Calculated properties

With HSE06, we obtain for BaCoNiAs2 in I-4m2, #119 (remark: doubtful: it relaxed to a cell whose proportions differ from the given one's by over 8%) a calculated energy gap of 0.00 eV.
With LDA, we obtain for Rb3NbO4 in I4/mmm, #139 (remark: doubtful: the gap is so narrow that the bands may be crossed or inverted) a calculated energy gap of 0.08 eV.
With B3LYP, we obtain for cadmoselite (cadmium selenide) a calculated energy gap of 1.79 eV. In experiments on it, the band gap is 1.7 eV (hexagonal).
With LDA, we obtain for cinnabar cadmium telluride in P3121, #152 a calculated energy gap of 0.17 eV. Measurements on CdTe (phase not stated) find a band gap of 1.44 eV (298 K, one of two polymorphs).
Calculations on BiInO2S in P4mm, #99 (on the lattice of BiGaO2S) with PBEsol yield a calculated energy gap of 1.75 eV.
With mTASK, we obtain for GaAlTeS in P3m1 a calculated energy gap of 2.09 eV.
Calculations on MgTa2O6 in C2/m with DD-r2SCANH yield a calculated energy gap of 7.27 eV. In the lab, MgTa2O6 (P42/mnm) shows a band gap of 4.28 eV (absorption edge in optical transmission).
With HSE06, we obtain for KSnH in Ama2, #40 (-3% biaxial strain in the (001) plane, other dimensions held) a calculated energy gap of 0.86 eV.
With LDA, we obtain for Mo4W5 in P-3m1 (on the lattice of Ta4W5) a calculated energy gap of 0.00 eV.
With HSE12, we obtain for TiIr2Zn in P4/mmm, #123 a calculated energy gap of 0.00 eV.
Calculations on Mg2Zn2SeTe3 in P-4m2 (on the lattice of Cd2Zn2SeTe3) with PBE0 yield a calculated energy gap of 3.07 eV.
With HSE06, we obtain for EuMnSbF in Pmmn, #59 a calculated energy gap of 1.21 eV.
Calculations on strontium iodide in R-3m, #166 with evGW0@r2SCAN yield a calculated energy gap of 5.98 eV.
With PBEsol, we obtain for MgSbS2Br in C2/m, #12 a calculated energy gap of 1.87 eV.
With r2SCAN, we obtain for RbBaAs in F-43m, #216 a calculated energy gap of 1.14 eV.
Calculations on NaLiSrBr4 in Cm, #8 with DD-RSH-CAM yield a calculated energy gap of 7.36 eV.